crystal  symmetry  case  functional  lattice constant a [Å]  lattice constant c [Å]  density [g/cm³]  mean distance to the nearest neighbour [Å]  shortest distance from Cl to its first shell of neighbours [Å]  longest distance from Cl to its first shell of neighbours [Å]  experiment
rhombohedral Cs6OCl4  No. 167  under uniaxial strain of +1% in the [0001] direction  PBEsol  13.09  16.68  3.843  3.052  3.406  3.790  unstrained Cs6OCl4 (R-3c): a = 13.247, c = 16.58 Å (diffraction)